Q: What does r²SCAN, from the optical spectrum give for Ta4GaSi in I422?
A: The conduction-electron plasma energy is 3.67 eV.

Q: What does r²SCAN+rVV10 give for orthorhombic stannous tungstate in Pnna?
A: The total magnetic moment per atom is 0.0 μ_B/atom.

Q: What does PBEsol give for cubic PdAsSe in P2<sub>1</sub>3?
A: The V/N is 19 A^3/atom.
As measured, PdAsSe (P213) has a volume of 18.87 Å³/atom (diffraction).

Q: What does r2SCAN give for α-Sr2VO4 in I4/mmm?
A: The absolute reflectance anisotropy between polarizations at 633 nm is 6 points, the average interband ε<sub>2</sub> from 800 to 2500 nm is 0.1, the average 700–1350 nm optical absorption per particle volume for a small spherical nanoparticle in water is 9.4 μm² per μm³ and the average 400–700 nm optical absorption per particle volume for a small spherical nanoparticle in water is 3.7 μm² per μm³.

Q: What does HSE06 give for tetragonal KTbTe<sub>4</sub> in P4/nbm?
A: The V/N is 34 A^3/atom.

Task: estimate the r2SCAN result for ZnSc2O4 in Fd-3m.
Answer: lattice thermal conductivity along the most conductive direction at 300 K (BTE, r2SCAN) 15.31 W m⁻¹ K⁻¹

Task: estimate the r²SCAN+rVV10 result for the monoclinic PtAu<sub>2</sub>Sn<sub>4</sub> (10-1) surface in C2/m.
Answer: vacuum work function 4.5 eV

Task: estimate the r²SCAN+rVV10, with independent particles result for trigonal Ni<sub>3</sub>Be<sub>2</sub>Si in P-3m1 (gap: HSE06, wavelength: 207, period: 100, width: 30, height: 150).
Answer: n<sub>film</sub>(207 nm) 1.82 and k<sub>film</sub>(207 nm) 1.84

Q: What does DD-RSH-CAM give for tetragonal NaNdMo<sub>2</sub>O<sub>8</sub> in I-4 (remark: 4f levels left out)?
A: The calculated energy gap is 6.4 eV.

Task: estimate the HSE06 result for cubic RbSm<sub>3</sub>F<sub>10</sub> in Fm-3m (remark: 4f levels left out).
Answer: calculated energy gap 9.0 eV

Q: What does r²SCAN+rVV10 give for the (13-1) surface of Hg8In in C2/m?
A: The γ<sub>surf</sub> is 0.5 J/m2.

Q: What does r²SCAN+rVV10 give for orthorhombic MgZn<sub>3</sub>O<sub>4</sub> in Pmn2<sub>1</sub> (temperature: 300)?
A: The lattice thermal conductivity along the most conductive direction at 300 K (BTE, r2SCAN) is 30.29 W m⁻¹ K⁻¹, the average lattice thermal conductivity κ<sub>L</sub> at 300 K without isotope scattering (Boltzmann transport equation, r2SCAN) is 28.76 W m⁻¹ K⁻¹, the four-phonon contribution to the total scattering rate of heat-carrying phonons at 300 K (BTE, r2SCAN) is 9.0 %, the r2SCAN BTE mean free path Λ<sub>50</sub> at 50% thermal conductivity accumulation at 300 K is 122.1 nm, the lattice thermal conductivity along the a axis at 300 K from the Boltzmann transport equation with r2SCAN is 24.86 W m⁻¹ K⁻¹ and the lattice thermal conductivity along the b axis at 300 K (BTE, r2SCAN) is 24.95 W m⁻¹ K⁻¹.

Task: estimate the r²SCAN+rVV10 result for the rhombohedral Ca<sub>3</sub>Mg<sub>2</sub>Ni<sub>13</sub> (10-11) surface in R-3m.
Answer: γ<sub>surf</sub> 1.8 J/m2

Task: estimate the r²SCAN+rVV10 result for chalcopyrite LiGaTe2 in I-42d.
Answer: total magnetic moment per atom 0.0 μ_B/atom

Q: What does r2SCAN give for monoclinic Sr<sub>7</sub>Mo<sub>4</sub>O<sub>19</sub> in C2/m?
A: The effective mass of electrons is 1.65 m₀.

Q: What does rev-vdW-DF2 give for Ba8Pt3Ag in R-3m?
A: The ΔE<sub>f</sub> is -0.5 eV atom⁻¹.

Task: estimate the r²SCAN+rVV10 result for monoclinic La<sub>2</sub>AlGe<sub>2</sub> in C2/c.
Answer: total magnetic moment per atom 0.1 μ_B/atom

Task: estimate the r²SCAN+U result for triclinic Y<sub>6</sub>Cu<sub>11</sub>O<sub>24</sub> in P-1.
Answer: ΔE<sub>f</sub> -1.9 eV atom⁻¹

Q: What does PBEsol give for rock-salt BaTe in Fm-3m?
A: The ΔE<sub>f</sub> is -1.8 eV atom⁻¹.
In experiments on it, the formation enthalpy is -266 kJ/mol, or -1.38 eV/atom (NaCl type (B1), 298 K).

Task: estimate the r2SCAN result for cubic V<sub>7</sub>W in Im-3m.
Answer: ω<sub>p</sub>,mid/ω<sub>p</sub>,max (principal values) 0.83, solar-weighted absorptance of a planar surface 36 %, light transmittance τ<sub>v</sub> of a layer of thickness 10 nm under daylight illumination 19 %, −ε<sub>1</sub>/ε<sub>2</sub> at 633 nm 0.00, reflectance R at λ = 633 nm 53 % and absolute reflectance anisotropy between polarizations at 633 nm 1 points

Q: What does HSE06 give for layered LCO in R-3m?
A: The highest Γ-point phonon frequency without LO–TO splitting (HSE06) is 632 cm⁻¹, the band strength A of the most intense infrared absorption with the HSE06 hybrid functional is 1400 km/mol per formula unit, the total IR intensity per unit volume (HSE06) is 75.93 km/mol per Å³, the strongest IR line intensity normalized to the sum of all IR intensities, calculated with HSE06 is 58 % and the strongest IR-active phonon frequency from the HSE06 hybrid functional is 566 cm⁻¹.
In experiments on it, the highest zone-centre phonon is 594 cm⁻¹ (powder, Raman mapping).

Q: What does r2SCAN give for hexagonal Sc<sub>2</sub>MgO in P6<sub>3</sub>/mmc?
A: The crystal density is 3.11 g/cc, the formation energy with respect to competing phases is 72 meV/atom, the E<sub>coh</sub> is 4.72 eV atom⁻¹ and the total density of states (TDOS) at E<sub>F</sub> is 0.66 per eV per atom.

Q: What does r2SCAN give for the cubic Ca<sub>2</sub>Au<sub>6</sub>Si (111) surface in Fm-3m?
A: The vacuum work function is 3.8 eV.

Task: estimate the r²SCAN+rVV10 result for monoclinic germanium ditelluride in P2<sub>1</sub>/c.
Answer: V/N 33 A^3/atom

Task: estimate the r²SCAN+U result for triclinic Li<sub>2</sub>Cu<sub>5</sub>Si<sub>4</sub>O<sub>14</sub> in P-1 (remark: without scattering by spins).
Answer: a-axis lattice thermal conductivity κ<sub>lat</sub> at 300 K (r2SCAN+U, phonon BTE) 3.73 W m⁻¹ K⁻¹, lattice thermal conductivity along the b axis at 300 K (BTE, r2SCAN+U) 3.57 W m⁻¹ K⁻¹, r²SCAN+U Boltzmann transport lattice thermal conductivity κ<sub>lat</sub> along [001] at 300 K 4.01 W m⁻¹ K⁻¹, maximum directional κ<sub>L</sub> at 300 K from the r2SCAN+U phonon Boltzmann transport equation 5.98 W m⁻¹ K⁻¹ and κ<sub>l</sub>,avg (300 K, isotopically pure, BTE, r²SCAN+U) 4.38 W m⁻¹ K⁻¹

Task: estimate the r2SCAN result for the wurtzite zinc(II) selenide (10-10) surface.
Answer: γ<sub>surf</sub> 0.4 J/m2
In the lab, ZnSe (F-43m) shows a surface energy of 0.6 J/m² ((110) face, fracture energy, fracture experiments).

Q: What does r²SCAN+rVV10 give for monoclinic BaSrCaWO<sub>6</sub> in Cm?
A: The ΔE<sub>f</sub> is -3.1 eV atom⁻¹.

Q: What does r2SCAN give for As4Te3S3 in Pmc21?
A: The r2SCAN electronic dielectric constant is 32.39.

Q: What does phonons at Γ and the response to a field (r²SCAN+rVV10) give for tetragonal Ga<sub>4</sub>SiSb<sub>2</sub>Te in I-42m?
A: The ε<sub>s</sub> (AMSET input) is 15.3 and the polar phonon effective energy ħω_eff is 24 meV.

Task: estimate the PBEsol result for tetragonal Hf<sub>2</sub>SbO<sub>2</sub> in I4/mmm.
Answer: electrical resistivity due to phonon scattering at 300 K along the least resistive direction 20.07 μΩ-cm, electrical resistivity anisotropy ratio (max/min) 6.37, ρ<sub>ph</sub>(77 K) from Ziman's resistivity formula 3.59 μΩ-cm, phonon-limited (1/ρ)(dρ/dT) at T = 300 K 0.415 % per K, electron mean free time in the Drude model at 300 K 18.1 fs and plasma frequency (PBEsol) 3.11 eV

Q: What does r²SCAN+rVV10 give for hexagonal BaBi<sub>2</sub>O(BO<sub>3</sub>)<sub>2</sub> in P6<sub>3</sub>/m?
A: The calculated energy gap is 3.6 eV.

Q: What does r²SCAN+rVV10 give for monoclinic MgBe<sub>2</sub>Te<sub>3</sub> in Cc?
A: The lattice thermal conductivity along the most conductive direction at 300 K (BTE, r2SCAN) is 16.03 W m⁻¹ K⁻¹ and the Δκ<sub>L</sub>/κ<sub>L</sub> from natural to isotopically pure composition (r2SCAN+vdW, 300 K) is 13.7 %.